Calculations on AuBiIn2Sn (P3m1, #156) (+3% biaxial strain in the (0001) plane) with DFT-LDA yield a volume of 27 Å³/atom.
Calculations on CoN (F-43m, #216) (+1% biaxial strain in the (110) plane) with HSE06 hybrid DFT yield a calculated band gap of 0.0 eV.
With TM, we obtain for ordered In0.4Al0.6N (C2/m, #12) a mean electron effective mass of 0.22 m_e.
With DFT (PBEsol), we obtain for GeHf5Ni4 (P4/mmm, #123) a formation energy of -0.4 eV/atom.
Calculations on Mn3W4 (R-3m, #166) (on the lattice of W4Mo3) with HSE06 hybrid DFT yield a net magnetic moment of 1.6 μB/atom.
Calculations on In5N2As2Sb (R3m) with DFT (PBEsol) yield a formation energy of 0.2 eV/atom.
With DFT (PBEsol), we obtain for a sheet of TiCl3 (+1% uniaxial strain along a shortest lattice vector) (remark: doubtful) an ionization energy of 5.1 eV.
With DFT (PBEsol), we obtain for Bi2O6Te (Cmce, #64) (at 6 GPa) a hole mass (harmonic mean over directions) of 3.669 m_e and a median energy of the optical transitions of 6.691 eV.
With PBEsol+SOC, we obtain for AlCo2Mn (P4/mmm, #123) (remark: doubtful: the average over energy may be far from the value at the Fermi level itself, and can even change the other way) a density of states within about 0.4 eV of the Fermi level of 0.650 states/eV per atom.
Calculations on LiAgAlGaS4 (I-4) with DFT (PBEsol) yield an elastic constant C33 of 75.03 GPa, an elastic constant C44 of 30.87 GPa, a Poisson's ratio (Hill average) of 0.332, a longitudinal speed of sound in a polycrystal of 5.013 km/s, a transverse speed of sound in a polycrystal of 2.512 km/s and an elastic Debye temperature of 307.8 K.
Calculations on IrCo2NiGa4 (R-3m) with r2SCAN meta-GGA yield a bulk modulus of 183 GPa.
Calculations on GeO2 (Pbca, #61) (on the lattice of TiO2) with DFT (PBEsol) yield a calculated smallest direct gap of 1.022 eV. Experiment gives unstrained GeO2 (rutile, P42/mnm) a band gap of 4.68 eV (10 K, optical absorption).